First-principles data

[r2SCAN+rVV10] Rb2Sn2O3 in I2_13: volume = 22.5 Å³ per atom [experiment: Rb2Sn2O3 (R-3m): volume 23.07 Å³/atom (diffraction)]
[r2SCANh] PbCu16In8B7Se31Cl in P1: volume = 21.1 Å³ per atom
[r2SCAN+rVV10] Hg2AsCl in Pmma: volume = 27.7 Å³ per atom
[r2SCAN+rVV10] NaBa2IO6 in Fm-3m: volume = 14.3 Å³ per atom
[r2SCAN+rVV10] Mg2RuCl6 in C2/m: volume = 21.1 Å³ per atom
[r2SCAN+U] monoclinic WO2: volume = 11.3 Å³ per atom [experiment: volume 11.09 Å³/atom (diffraction)]
[DFT-r2SCAN] hexagonal ReB2: volume = 9.1 Å³ per atom [experiment: volume 9.08 Å³/atom (diffraction)]
[DFT-r2SCAN] parakeldyshite (Na2ZrSi2O7) in P-1: volume = 12.4 Å³ per atom [experiment: volume 12.61 Å³/atom (diffraction)]